Calculated properties

formula & symmetry & method & PBEsol Reuss bulk modulus K$_{R}$ at room temperature [GPa] & measured \\
\hline
Ca$_{2}$RuH$_{6}$ & Fm-3m & PBEsol, Reuss's bound at 300 K & 54 & - \\
ThAu2Al2 & I4/mmm & PBEsol, Reuss's bound at 300 K & 123 & - \\
Al3Ge5Si2As2 & P-4m2 & PBEsol, Reuss's bound at 300 K & 69.5 & - \\
La$_{3}$Tl$_{4}$Ge & I4/mcm & PBEsol, Reuss's bound at 300 K & 55 & - \\
Li$_{3}$In & Fm-3m & PBEsol, Reuss's bound at 300 K & 23 & - \\
Ti2CP & P63/mmc & PBEsol, Reuss's bound at 300 K & 190 & - \\
SrCaTl$_{6}$ & P4/mmm & PBEsol, Reuss's bound at 300 K & 32.2 & - \\
Ti2BC & P-3m1 & PBEsol, Reuss's bound at 300 K & 182 & - \\
Ni$_{4}$H$_{5}$ & R-3m & PBEsol, Reuss's bound at 300 K & 178 & - \\
Ho$_{2}$SbTe & P-6m2 & PBEsol, Reuss's bound at 300 K & 64 & - \\
cubic perovskite RbPaO$_{3}$ & - & PBEsol, Reuss's bound at 300 K & 139 & - \\
Yb$_{3}$AuHg$_{2}$Cd$_{3}$ & P-62m & PBEsol, Reuss's bound at 300 K & 53 & - \\
Nb$_{5}$B$_{3}$C & Cmcm & PBEsol, Reuss's bound at 300 K & 255.5 & - \\
NaPdSn & Pnma & PBEsol, Reuss's bound at 300 K & 56.2 & - \\
ScCu2Si2 & I4/mmm & PBEsol, Reuss's bound at 300 K & 126 & - \\
Ni3Ga4Al3 & Im-3m & PBEsol, Reuss's bound at 300 K & 115.6 & - \\
ThB12 & Fm-3m & PBEsol, Reuss's bound at 300 K & 229.3 & - \\
Hf$_{2}$SnC MAX phase & P6$_{3}$/mmc & PBEsol, Reuss's bound at 300 K & 143.8 & bulk modulus = 169 GPa (MAX phase) \\
CeRuC$_{2}$ & Cmcm & PBEsol, Reuss's bound at 300 K & 174 & - \\
Yb$_{2}$Hg & Pnma & PBEsol, Reuss's bound at 300 K & 31.8 & - \\
LuRhPdGe2 & I-4m2 & PBEsol, Reuss's bound at 300 K & 127.9 & - \\
TiRh9 & P4/m & PBEsol, Reuss's bound at 300 K & 267.1 & - \\
Sc2Mo3GaSi3 & P-1 & PBEsol, Reuss's bound at 300 K & 166.7 & - \\
LaB$_{2}$C$_{2}$ & P4/mbm & PBEsol, Reuss's bound at 300 K & 152.4 & - \\
Mg$_{2}$Pd$_{5}$CdPb$_{2}$ & I4/m & PBEsol, Reuss's bound at 300 K & 105 & - \\
BeS & Pm-3n & PBEsol, Reuss's bound at 300 K & 72.4 & BeS (F-43m): bulk modulus = 105 GPa \\
Y$_{2}$Au$_{2}$Sn & P4$_{2}$/mnm & PBEsol, Reuss's bound at 300 K & 84.1 & - \\
α-Ti$_{2}$Be$_{17}$ & - & PBEsol, Reuss's bound at 300 K & 122.9 & - \\
PaB2 & P6/mmm & PBEsol, Reuss's bound at 300 K & 197 & - \\
Nb$_{5}$GaSb$_{2}$ & I4/mcm & PBEsol, Reuss's bound at 300 K & 172.5 & - \\
Th$_{4}$Os$_{3}$ & I-43d & PBEsol, Reuss's bound at 300 K & 113.9 & - \\
NaB$_{6}$ & Pm-3m & PBEsol, Reuss's bound at 300 K & 132 & - \\